Calculated properties

When KLaO₆Ti₂ (Fm-3m, #225) (constrained to the KLaHf₂O₆ lattice) is calculated with HSEsol, the theoretical VBM–CBM gap is 2.75 eV.
We ran DFT-PBEsol on Rb4TiPtF12 (P-3m1) and found that its theoretical VBM–CBM gap is 2.73 eV.
We ran WC on Hg₃Sn (C2/m, #12) and found that its theoretical VBM–CBM gap is 0.00 eV.
We ran WC on Mg3CdF8 (C2/m) and found that its theoretical VBM–CBM gap is 5.09 eV.
We ran DFT-PBEsol on ordered Cd₀.₅Zn₀.₅S (P3m1, #156) (biaxial ε∥ = +4.5%, (0001) plane) and found that its theoretical VBM–CBM gap is 1.06 eV.
We ran DFT-PBE on distrontium cuprate (Immm, #71) (-2.4% biaxial strain parallel to (001), zero out-of-plane strain) and found that its theoretical VBM–CBM gap is 0.00 eV. Measurements on unstrained Sr2CuO3 (single-chain cuprate, Immm) find a band gap of 1.5 eV.
When CdZnTe2 (P3m1) is calculated with HSE06@PBE, the theoretical VBM–CBM gap is 1.34 eV.
We ran HSE06@PBE on a free-standing 2D crystal of indium monotelluride and found that its theoretical VBM–CBM gap is 1.80 eV.